Simulation summary

When rock-salt TiC is calculated with r2SCAN, the V/N is 10 Å^3/atom. Experiment gives it a volume of 10.13 Å³/atom (diffraction).